First-principles data

* La3Ru4Ga4 (I-43m): r2SCAN volume 21 Å³/atom
* Fr2TiTe3O12 (R-3m): r2SCAN volume 15 Å³/atom
* tetragonal AlCo₂SbTa₂ (#122): r2SCAN volume 16 Å³/atom
* tetragonal AlInPd₂ (#123): r2SCAN volume 16 Å³/atom
* Cs3Mn2Cl7 (I4/mmm): r²SCAN+U+rVV10 volume 29 Å³/atom
* trigonal MgNpO₆Th (#163): r²SCAN+U volume 14 Å³/atom
* (C4H10N2)(C6H6O2) (P-1): r²SCAN+rVV10 volume 8 Å³/atom; vs experiment: volume 8.25 Å³/atom (150 K, diffraction)
* cubic Cl₆Cs₂MnTl (#225): r²SCAN+U+rVV10 volume 30 Å³/atom
* rhombohedral Cl₈K₄NaRb₃ (#166): r²SCAN+rVV10 volume 31 Å³/atom
* Zr2Fe2Co15 (R-3m): r2SCAN volume 12 Å³/atom
* monoclinic Au₂Ba₈RhZn (#10): r2SCAN volume 48 Å³/atom
* monoclinic Br₄InSc (#12): r²SCAN+rVV10 volume 32 Å³/atom
* hexagonal BiC₂Hf₄S (#187): r2SCAN volume 16 Å³/atom
* monoclinic K₃PaSe₆Tl₂ (#12): r²SCAN+rVV10 volume 30 Å³/atom
* tetragonal CrRh₂Sn (#139): r2SCAN volume 15 Å³/atom
* rhombohedral InO₆RhSr₃ (#167): r2SCAN volume 14 Å³/atom